LiH in Fm-3m, (110) surface, 9.9 Å film | PBE+D3 | E<sub>vac</sub> − E<sub>VBM</sub> 4.23 eV
rhombohedral germanium selenide in R3m, nanosheet, 1 layer thick | rSCAN (remark: doubtful) | E<sub>vac</sub> − E<sub>VBM</sub> 5.95 eV [observed: GeSe (orthorhombic (GeS-type, Pnma)): ionisation energy = 5.47 eV (photoemission)]
CO<sub>4</sub>Si, (010)-oriented slab, ~8 Å thick, indexed on the ordered crystal's axes, outermost O replaced by Se | DFT-HSE06 | E<sub>vac</sub> − E<sub>VBM</sub> 6.77 eV
CrSnTe<sub>3</sub>, nanosheet | DFT-HSE06 | E<sub>vac</sub> − E<sub>VBM</sub> 5.10 eV